First-principles data

We ran SevenNet-l3i5 (machine-learned potential) on In$_{2}$Hf$_{2}$O$_{7}$ (C2/m, No. 12) and found that its lowest ω$_{opt}$(Γ) (< 0 if imaginary) is 44.14 cm-1. We ran GGA-PBE on KLaRu$_{2}$O$_{6}$ (P4/mmm, No. 123) (+2.25% [100]/[001] shear strain) (remark: doubtful) and found that its spin polarization ratio near the Fermi energy is 12.77 % and its largest atomic spin magnetic moment is 0.338 Bohr magnetons. When 4H-SiC is calculated with GGA-PBE, the calculated E$_{g}$ is 2.2 eV. Experimentally, it has a band gap of 3.26 eV (4H polytype). We ran GGA-PBEsol on hexagonal close-packed Re and found that its average Fermi velocity is 5.544 10⁵ m/s. We ran GGA-PBE on CdZn$_{3}$Se$_{3}$Te (Cm, No. 8) (under uniaxial strain of -3.6% in the [010] direction, other dimensions fixed) and found that its uniaxial stress (tension positive) is -3.055 GPa. When MgZnHf$_{2}$O$_{6}$ (R3, No. 146) (+1% biaxial strain parallel to (11$\bar{2}$0)) is calculated with r²SCAN, the lattice strain perpendicular to the (11$\bar{2}$0) planes is -0.798 %. When Ta$_{3}$VS$_{10}$ (Pmm2, No. 25) (at 2 GPa) is calculated with GGA-PBE, the longest Ta bond length in the first coordination shell is 2.641 Å and the ΔV/V is -2.308 %. When MnFeCoNi$_{5}$ (P4/mmm, No. 123) (at the lattice parameters of MnFePtNi$_{5}$) is calculated with r²SCAN, the largest atomic spin magnetic moment is 3.614 Bohr magnetons. We ran SevenNet-0 (machine-learned potential) on LuF$_{3}$ (P$\bar{3}$m1, No. 164) (uniaxial strain ε = -1.2% along [0001]) and found that its V/N is 14 Å3/atom. We ran GGA-PBEsol on BaSrTa$_{2}$O$_{6}$ (P4/mmm, No. 123) and found that its V/N is 13 Å3/atom. When TaV$_{4}$WC$_{6}$ (P$\bar{6}$, No. 174) (-1.6% biaxial strain parallel to (0001)) is calculated with GGA-PBE, the density of electronic states g(E) within roughly 0.4 eV on either side of the Fermi level is 0.834 states/eV per atom. We ran r²SCAN on Pb$_{5}$GeSi$_{2}$ (Cm, No. 8) and found that its V/N is 33 Å3/atom. When CsCl-type RuAl (at the lattice parameters of RuGa) is calculated with DFT-LDA (remark: without LO-TO splitting), the top zone-centre optical mode is 318 cm-1. We ran r2SCAN+rVV10 on MnRu$_{2}$Al (I4/mmm, No. 139) (-1% biaxial strain parallel to (001)) and found that its net spin moment is 0.0 μB per atom. We ran GGA-PBE on α-CsPbI3 (Pm-3m) (at 3 GPa) and found that its V/N is 45 Å3/atom. When CsPbI3 (Pnma) at ambient pressure is measured, the volume is 44.39 Å³/atom (293 K, diffraction). When Sr$_{2}$HfTiO$_{6}$ (P4/mmm, No. 123) is calculated with GGA-PBEsol (remark: doubtful), the hole effective mass (harmonic mean over directions) is 1.335 m0.